Simulation summary

mBJ run on tetragonal In2GeSe (I-42d) finished: calculated Tran–Blaha modified Becke–Johnson (TB-mBJ) electronic band gap = 0.57 eV
r2SCAN meta-GGA run on tetragonal K3IrO4 (I4/mmm) finished: shear modulus μ = 22 GPa, Young's modulus of elasticity = 56 GPa
B3LYP run on monoclinic Zn16PoO15 (Cm) finished: magnetic moment = 0.00 Bohr magnetons per atom
HSE06+D3 run on rhombohedral CaGeBr4 (R-3m) finished: magnetic moment = 0.00 Bohr magnetons per atom
r2SCAN meta-GGA run on FeIr3 (I4/mmm) finished: bulk modulus B0 = 312 GPa
a search for surface states (r²SCAN) run on triclinic Bi4Ta2O11 (P-1) finished: calculated Eg(surface) = 3.28 eV
r²SCAN+rVV10 run on tetragonal KRuP (P4/nmm) finished: calculated band-gap energy = 0.00 eV
r²SCAN+U run on tetragonal LiCuF4 (I4/mcm) finished: Wulff shape elongation = 1.232, flatness of the Wulff polyhedron = 1, proportion of the equilibrium particle surface occupied by the dominant facet type = 45 %, mean specific surface energy of the Wulff polyhedron = 0.29 J m-2, formation energy of a 5-nanometer particle = -2.023 eV/atom, sphericity (Wulff construction) = 0.92
r2SCAN meta-GGA run on triclinic Ca5Ge3O11 (P-1) finished: theoretical density = 3.80 g/cm3, decomposition energy (negative if stable) = 10 meV/atom, cohesion energy = 5.53 eV/atom
r²SCANh run on rutile GeO2 (P4_2/mnm) finished: calculated band-gap energy = 3.66 eV [expt.: band gap = 4.68 eV (rutile, 10 K, optical absorption)]
r2SCAN meta-GGA run on cubic NiSbSe (P2_13) finished: formation enthalpy = -0.31 eV/atom
r2SCAN meta-GGA run on tetragonal Cu3BS4 (I-42m), (112) slab finished: surface energy σ = 0.55 J m-2
r²SCAN+rVV10 run on Cs2AgBiCl6 double perovskite (Fm-3m), (111) slab (remark: may be polar) finished: surface energy σ = 0.45 J m-2
optB86b-vdW run on SrSeO3 (P21/m) finished: magnetic moment = 0.00 Bohr magnetons per atom
GGA-PBEsol run on hexagonal ZrIrSn (P-62m) finished: formation enthalpy = -0.76 eV/atom
r²SCAN+rVV10 run on cubic LiCuTe (F-43m) finished: bulk modulus B0 = 61 GPa